Calculated properties

Cu at the Ni position in MgGdNi4 (F-43m) (substitution level 1/16) was studied in DFT (PBEsol), where its density of states within about 0.4 eV of the Fermi level equals 0.811 states/eV per atom, its spin polarisation near the Fermi level equals 4.32 %, its net spin moment of the cell equals 27.34 μB and its largest spin moment on one atom equals 6.804 μB.

In2SiGeO7 (Cm) was studied in PBEsol+D3(BJ), where its mean electron effective mass equals 0.29 m_e.

Within BLYP, the (100) rutile IrO2 surface (6.8 Å thick film) is found to have a surface energy of 1.81 J/m2.

HgZnSe2 (P3m1) was studied in PET-OMat-S (machine-learned potential), where its elastic constant C44 equals 17.24 GPa, its Poisson's ratio (Hill average) equals 0.325, its longitudinal speed of sound in a polycrystal equals 3.337 km/s, its transverse speed of sound in a polycrystal equals 1.698 km/s and its elastic Debye temperature equals 188.6 K.

the (10-10) NiAs-type CrSb surface (P63/mmc) (3.4 Å thick film) was studied in DFT (PBE), where its net magnetic moment equals 1.55 μB/atom.

Within SCAN, a neutral vacant Pt site in B20 PtAl (P213) (Al-rich limit, 32-atom supercell) (remark: doubtful: it includes the strain energy of another functional's geometry) is found to have a formation energy of -0.05 eV.

The (010) surface of PtNiSi2 (Pmc21) (11.7 Å film) was studied in DFT (PBE), where its work function equals 4.70 eV.

Within PBE+D3(BJ), Ge at the As position in TlBPAs (R3m) (x_Ge = 25%) is found to have a density of states within about 0.4 eV of the Fermi level of 0.175 states/eV per atom.

The (110) surface of Ba2YNbO6 (Fm-3m) (9.0 Å film) was studied in DFT (PBE), where its ionization energy equals 5.31 eV.

Se substituting for N (site 3 of 4) in Sc5AlN6 (P2/m) (1 in 12) was studied in DFT (r2SCAN), where its computed widest gap near the Fermi level equals 0.506 eV and its computed gap between filled and empty levels equals 0.000 eV.

Within DFT (PBE), Mn substituting for Rh in Rh2S3 (R-3c) (1 in 12) is found to have a computed widest gap near the Fermi level of 0.255 eV and a computed gap between filled and empty levels of 0.000 eV. In experiments on undoped Rh2S3 (orthorhombic, Pbcn), the band gap is 0.8 eV (thermal gap).

the (010) InGa2AlP4 surface (Cm) (9.9 Å thick film) was studied in PBE0@PBE, where its computed smallest direct gap equals 2.768 eV.

Within DFT (r2SCAN), the (311) SrH2 surface (Fm-3m) (10.6 Å thick film) is found to have an electron affinity of 1.88 eV.

Within HSE06@PBE, the (110) CsKS surface (F-43m) (8.2 Å thick film) is found to have a computed smallest direct gap of 2.620 eV.

SnGeSi2O8 (C2) was studied in SevenNet-0 (machine-learned potential), where its shear modulus (Hill average) equals 23.84 GPa, its Young's modulus (Hill average) equals 49.23 GPa, its highest zone-centre vibration of the computed cell equals 1050 cm⁻¹, its energy of mixing from GeSiO4 and SnSiO4 in the C2221 structure equals 2.089 meV/atom, its Poisson's ratio (Hill average) equals 0.032 and its longitudinal speed of sound in a polycrystal equals 3.936 km/s.

Ca2Mn3O8 (C2/m) was studied in DFT (PBEsol), where its largest spin moment on one atom equals 2.425 μB. As measured, it has an ordered moment of 2.5 μB (for Mn, 4 K, neutron powder diffraction).